Calculated properties

compound; space group; case; experimental value; method; remark; result
rhombohedral PbMg2I6; R3m; -; -; MACE-MPA-0+D3(BJ) (machine-learned potential); -; B0 17 GPa
ordered W0.5Mo0.5STe; -; two-dimensional crystal, +2% in-plane biaxial strain; -; GGA-PBE; doubtful; electron affinity 4.99 eV
tetragonal PbZrO3; I4/m; -; PbZrO3 (Pbam): volume 14.27 Å³/atom (100 K, diffraction); SevenNet-l3i5 (machine-learned potential); -; average volume per atom 18.4 Å³/atom
Au5Ag6In3; P3m1; -; -; SevenNet-0 (machine-learned potential); -; average volume per atom 19.4 Å³/atom